Simulation summary

When the (010) surface of Mo2WGe4Si2 (Fmm2, No. 42) (12.1 Å film) is calculated with r²SCAN, the surface energy is 1.76 J m-2.
We ran r²SCAN on Ga substituting for Se (site 2 of 2) in BaSc2Se4O12 (P-1) (1 in 8) and found that its net magnetic moment of the simulation cell (spin only) is 1 Bohr magnetons and its maximum spin magnetic moment on a single atom is 0.137 Bohr magnetons.
We ran HISS on Pd5Co (R32, No. 155) and found that its density of states within about 0.4 eV of the Fermi energy is 0.538 states/eV per atom, its spin polarisation in the vicinity of the Fermi level is -53.87 % and its maximum spin magnetic moment on a single atom is 2.708 Bohr magnetons.
We ran LDA on substitutional zirconium on the scandium site (Zr_Sc) in NbSc2Si2 (P4/mbm, No. 127) (1 in 12) (remark: doubtful: it includes the strain energy of another functional's geometry) and found that its ΔE_sub is -0.42 eV.
We ran SevenNet-0 (machine-learned potential) on Zn7AuPt2 (P3m1, No. 156) and found that its E_f is -0.30 eV atom⁻¹.
We ran GGA-PBEsol on Ag substituting for Cu in CuSn2S4 (I41/amd) (1 in 4) and found that its ΔE_sub is 0.41 eV.
When Zn4MgSe4Te (Imm2, No. 44) is calculated with HSE06, the E_f is -0.91 eV atom⁻¹.
We ran MEAM (force field) on Co (Fm-3m, No. 225) and found that its mean atomic volume is 11.1 Å3/atom. Experimentally, Co (Fm-3m) has a volume of 11.17 Å³/atom (diffraction).
When the (10-11) surface of Ga2Ag3 (R-3, No. 148) (12.0 Å film) is calculated with GGA-PBEsol, the electron work function is 4.36 eV.
We ran r2SCAN+rVV10 on substitutional gallium on the silicon site (Ga_Si) in Mn2WSi (P4/mmm, No. 123) (1 in 8) and found that its ΔE_sub is 0.92 eV.
We ran GGA-PBEsol on a (001)-cut slab of AlPd8 (about 8 Å thick, with Si for the outermost Al) and found that its electron work function is 5.10 eV.
We ran GGA-PBEsol on Mn8CrVTi6 (I4/mmm, No. 139) and found that its mean atomic volume is 12.3 Å3/atom.